- LiMgNi4Ge2 (lithium magnesium nickel germanide) (space group P4/mmm): DFT (r2SCAN) volumetric mass density 7.24 g cm⁻³, cohesive energy per atom 3.98 eV/atom, DOS(EF) 0.57 per eV per atom
- La4Cu3ReO12 (lanthanum copper rhenium oxide) (space group Pmmn): DFT (r2SCAN) V/N 15.1 Å³ per atom
- Li15Gd2Cu3 intermetallic (space group P4/mmm): DFT (r2SCAN) volumetric mass density 2.51 g cm⁻³, formation energy with respect to competing phases 32 meV per atom, cohesive energy per atom 2.18 eV/atom, DOS(EF) 0.43 per eV per atom
- LiFeF4 (space group P-1): DFT (r2SCAN) volumetric mass density 3.47 g cm⁻³, formation energy with respect to competing phases 34 meV per atom, cohesive energy per atom 4.40 eV/atom
- 2H-tungsten diselenide: rev-vdW-DF2 V/N 20.6 Å³ per atom [observed: volume = 20.26 Å³/atom (diffraction)]
- (SCl2)(POCl3) (space group P21/m): r2SCAN+rVV10 V/N 25.2 Å³ per atom
- TaVBr6 (tantalum vanadium bromide) (space group P-31m): r2SCAN+rVV10 conduction band edge spin splitting 0.00 eV
- Y2CuGa intermetallic (space group Amm2): DFT (r2SCAN) formation energy from the elements -0.46 eV/atom
- colquiriite-type LiCaVF6 (space group P-31c): DFT (r2SCAN) (remark: the magnetic order is undecided) maximum local moment m_max 1.53 μB, net magnetization 0.21 T, ferromagnetic stabilization energy relative to the lowest competing magnetic order 0.0 meV per magnetic atom
- CaEuP2 (calcium europium phosphide) (space group P-62m): r2SCAN+rVV10 shear modulus 32 GPa, Young's modulus of elasticity 81 GPa
- WICl2 (space group Ama2): r2SCAN+U maximum local moment m_max 1.92 μB, net magnetization 0.00 T, ferromagnetic stabilization energy relative to the lowest competing magnetic order -30 meV per magnetic atom
- ordered Ba0.5Sr0.5MoO3 (space group P4/mmm), spin-paired calculation: DFT (r2SCAN) shear modulus 91.6 GPa, Young's modulus of elasticity 238 GPa